DFT results

Cr3Si-type NiV<sub>3</sub>
functional: PET-OMat-S (machine-learned potential)
formation energy: -0.16 eV/atom

CdCaSi<sub>2</sub>O<sub>6</sub> in P4/mmm, 2/2 superlattice
functional: MACE-MPA-0 (machine-learned potential)
formation energy: -2.44 eV/atom

ordered Hf<sub>0.5</sub>Zr<sub>0.5</sub>NiGe<sub>2</sub> in P4mm
functional: r2SCAN+rVV10
formation energy: -0.58 eV/atom

AuAgLi<sub>4</sub>Sb<sub>2</sub> in P-4m2, 2/2 superlattice
functional: DFT (PBEsol)
formation energy: -0.51 eV/atom

ordered LuTa<sub>0.5</sub>Nb<sub>0.5</sub>O<sub>4</sub> in P-1, 2/2 superlattice
functional: r2SCAN meta-GGA
formation energy: -3.48 eV/atom

YScC3N6 in Cm, 1 + 1 superlattice
functional: DFT-LDA
remark: doubtful: it includes the strain energy of another functional's geometry
formation energy: -1.01 eV/atom

IrNiTa<sub>2</sub>P<sub>2</sub> in Pmn2<sub>1</sub>, 2/2 superlattice
functional: HSE06 hybrid DFT
remark: doubtful: it includes the strain energy of another functional's geometry
formation energy: -0.83 eV/atom

NiSnBiSb in Pm, 1 + 1 superlattice
functional: r2SCAN meta-GGA
formation energy: 0.19 eV/atom

Sc4AuAg2Cd in R-3m
functional: AM05
remark: doubtful: it includes the strain energy of another functional's geometry
formation energy: -0.43 eV/atom

Nb2AgRuIr2Cu2 in Pmmm, 1 + 1 superlattice
functional: r2SCAN meta-GGA
formation energy: -0.11 eV/atom

SnPtBaGe<sub>2</sub> in I4mm
functional: MS2
remark: doubtful: it includes the strain energy of another functional's geometry
formation energy: -0.68 eV/atom

epsilon-SnAg<sub>3</sub> in Pmmn
functional: PET-OMat-S (machine-learned potential)
formation energy: -0.02 eV/atom
experimental value: formation enthalpy -16.8 kJ/mol (298 K)

Al<sub>2</sub>CuLiSe<sub>2</sub>S<sub>2</sub> in P-4, 2/2 superlattice
functional: HSE06 hybrid DFT
formation energy: -1.10 eV/atom

copper(I) dicyanamide in Cmcm
functional: DFT-LDA
remark: doubtful: it includes the strain energy of another functional's geometry
formation energy: 0.28 eV/atom

NbHfSi in Ima2
functional: PET-MAD-S 1.6 (machine-learned potential)
formation energy: -0.72 eV/atom

Sn<sub>3</sub>Al<sub>2</sub>Sr<sub>2</sub> in C2/m
functional: DFT (PBEsol)
formation energy: -0.39 eV/atom

Rh<sub>5</sub>Ir<sub>5</sub>Mn<sub>2</sub> in Pmma, 2/2 superlattice
functional: DFT (PBEsol)
formation energy: -0.09 eV/atom

L12 AlPt<sub>3</sub>
functional: r2SCAN+rVV10
remark: doubtful: it includes the strain energy of another functional's geometry
formation energy: -0.72 eV/atom
experimental value: AlPt3 (P4/mbm): formation enthalpy -280 kJ/mol (quoted from the de Boer 1988 and Pretorius 1991 compilations)

MnVRh2 in P4/mmm, 1 + 1 superlattice
functional: RPA@PBEsol
remark: not the ground state; doubtful: it includes the strain energy of another functional's geometry
formation energy: -0.28 eV/atom

SnAg<sub>2</sub>AsSe<sub>4</sub> in P1
functional: r2SCAN meta-GGA
formation energy: -0.20 eV/atom

diniobium carbide in P-3m1
functional: HSE06 hybrid DFT
formation energy: -0.67 eV/atom
experimental value: Nb2C (phase not stated): formation enthalpy -0.656 eV/atom (298 K)

GaAg<sub>2</sub> in Cmcm
functional: DFT (PBEsol)
formation energy: -0.05 eV/atom

Ni2TeS6 in P-31m
functional: DFT (PBEsol)
formation energy: -0.15 eV/atom

Y2Co3RuSi2Ge2 in Pmm2, 1 + 1 superlattice
functional: AM05
remark: doubtful: it includes the strain energy of another functional's geometry
formation energy: -0.78 eV/atom

ordered ZrMo<sub>0.5</sub>W<sub>0.5</sub>Se<sub>4</sub> in Pm, 1/1 superlattice
functional: rVV10
formation energy: -0.76 eV/atom

FeRh<sub>3</sub> in P6<sub>3</sub>/mmc
functional: MACE-MPA-0 (machine-learned potential)
formation energy: -0.04 eV/atom

AuPd<sub>3</sub>NiFe in Pmma, 2/2 superlattice
functional: PET-OMat-S (machine-learned potential)
formation energy: -0.05 eV/atom

RhLaBN in P4/nmm
functional: TM
formation energy: -1.16 eV/atom

ZnIrVMg in F-43m
functional: DFT (PBEsol)
formation energy: -0.24 eV/atom

Heusler Co<sub>2</sub>FeSi
functional: DFT (PBEsol)
formation energy: -0.40 eV/atom
experimental value: formation enthalpy -154 kJ/mol (powder, 298 K, high-temperature direct synthesis calorimetry)

Zn<sub>6</sub>PtNi in P4/mmm, 1/1 superlattice
functional: AM05
remark: doubtful: it includes the strain energy of another functional's geometry
formation energy: -0.28 eV/atom

AgCuP<sub>2</sub>N<sub>4</sub> in I-4, 1/1 superlattice
functional: r2SCAN meta-GGA
remark: doubtful: two programs disagree under PBEsol
formation energy: -0.24 eV/atom